DFT results

We ran r2SCAN meta-GGA on La2Cr2C3 in C2/m and found that its volume is 15.2 Å³ per atom.
We ran r2SCAN meta-GGA on Ir2PdZn4 in I4/mmm and found that its volume is 15.0 Å³ per atom.
When SrCrAmNbO6 in F-43m is calculated with r2SCAN+U, the volume is 12.3 Å³ per atom.
When Eu6PoO12 in R-3 is calculated with r2SCAN meta-GGA, the volume is 14.7 Å³ per atom.
We ran r2SCAN+rVV10 on C2H5IN6PbS in P21/c and found that its volume is 13.6 Å³ per atom. As measured, it has a volume of 13.80 Å³/atom (293 K, diffraction).
We ran r2SCAN meta-GGA on Y2ScAl2 in P4/mbm and found that its volume is 25.3 Å³ per atom.
We ran r2SCAN meta-GGA on BaLa2Ni9 in R-3m and found that its volume is 15.4 Å³ per atom.
When Sc2PdPt9 in P4/mmm is calculated with r2SCAN meta-GGA, the volume is 15.6 Å³ per atom.
We ran r2SCAN+rVV10 on RbKSnSe2S in P-1 and found that its volume is 32.8 Å³ per atom.
We ran r2SCAN meta-GGA on Ca8Mg2Sn in Immm and found that its volume is 35.8 Å³ per atom.
We ran r2SCAN+U on CaLaFeCrO6 in Pc and found that its volume is 11.4 Å³ per atom.
We ran r2SCAN meta-GGA on K2AuH3 in C2/c and found that its volume is 19.9 Å³ per atom.